Simulation summary

With r2SCAN meta-GGA, we obtain for Hf2TlC [P63/mmc] a volume of 17.7 Å³ per atom.
Calculations on Ca3ZnO [Pm-3m] with r²SCAN-L yield a volume of 22.0 Å³ per atom.
With r²SCAN+D3(BJ), we obtain for Zr2PtS6 [P-31m] (+1% biaxial strain in the (0001) plane) a volume of 22.1 Å³ per atom.
Calculations on BaLaFeTiO6 [I-4] with DFT (PBEsol) (remark: not the ground state) yield a volume of 12.2 Å³ per atom.
Calculations on MnAl6Ge2 [P-62m] with HSE06 hybrid DFT yield a volume of 15.8 Å³ per atom.
As measured, SrTiO3 (Pm-3m) has a volume of 11.91 Å³/atom (diffraction). With DFT (PBEsol), we obtain for tausonite (SrTiO3) a volume of 11.8 Å³ per atom.
Calculations on HfZr3Ni2Ge2Si2 [Cm] (-4.5% biaxial strain in the (010) plane) with MACE-MPA-0 (machine-learned potential) yield a volume of 15.6 Å³ per atom.
With DFT (PBEsol), we obtain for AuCu5 [Pmmn] (+0.75% uniaxial strain along [001]) a volume of 12.4 Å³ per atom.